Task: estimate the HSE06 result for V_{W}^{0} in W2InScO8 (P-3m1) (relative to the pure elements, supercell of 36 atoms).
Answer: defect formation enthalpy ΔH_f 3.5 eV

Q: What does HSE06 give for the (10-10) facet of BiMg5 (R32) (6.4 Å slab) (remark: doubtful)?
A: The density of states within about 0.2 eV of the Fermi energy is 0.290 states/eV per atom.

Q: What does r2SCAN give for a thin (10-11)-oriented layer of Sn2Mn3 (ca. 9 Å thick, outermost tin exchanged for lead) (remark: doubtful: the result may owe much to the strain of another method's geometry)?
A: The work function φ is 4.3 eV.

Q: What does r2SCAN give for the (0001) surface of 9R Li (R-3m) (22.3 Å film)?
A: The calculated band gap is 0.0 eV.
Experiment gives bulk Li (R-3m) a band gap of 0 eV (a metal, no gap).

Task: estimate the r2SCAN result for Li_{Pt} (site 2 of 2) in D022 Pt3V (I4/mmm) (substituted fraction x = 1/24).
Answer: substitution energy E_sub -0.1 eV

Q: What does PBEsol give for InGa4PAs4 (R3m) (remark: without LO-TO splitting)?
A: The highest-frequency Γ mode without LO–TO splitting is 353 cm⁻¹.

Q: What does PBEsol give for Ir4RuW5 (P4/mmm)?
A: The bulk modulus B_0 is 358 GPa.

Q: What does mBEEF give for Al2SbP (I-42d) (remark: doubtful: it includes the strain energy of another functional's geometry)?
A: The formation energy per atom is -0.4 eV/atom.